DFT results

ordered Hg0.5Zn0.5SnS2 (C2/m, #12) by DFT (PBEsol) -> lowest optical phonon at the zone centre (negative if imaginary) -76.36 cm⁻¹
BiCu2LiS4 (I-42m, #121), +1.5% biaxial strain in (001), no Poisson relaxation by PET-MAD-S 1.6 (machine-learned potential) -> energy relative to the unstrained cell 3.122 meV/atom, mean in-plane stress, positive in tension 1.542 GPa
F6NiPt (R-3, #148), (10-10)-plane biaxial strain: -1.5% by r2SCAN meta-GGA -> volume 11.7 Å³/atom [experiment: unstrained F6NiPt (R-3): volume 12.00 Å³/atom (diffraction)]
Cs2NaInI4 (P2/m) by mBEEF -> electron effective mass 0.69 m_e
BGa2InSb4 (Pm, #6), +3% biaxial strain in (001), no Poisson relaxation by r2SCAN meta-GGA (remark: without LO-TO splitting) -> highest zone-center phonon 468 cm-1
Zr5Nb (C2/m) by DFT-LDA -> volume 20.6 Å³/atom
I4K2Se (I4/mmm, #139) by PET-MAD-S 1.6+D3(BJ) (machine-learned potential) -> bulk modulus 11 GPa
As2Ga3P (Cmc21, #36) by r2SCAN meta-GGA -> formation energy -0.47 eV/atom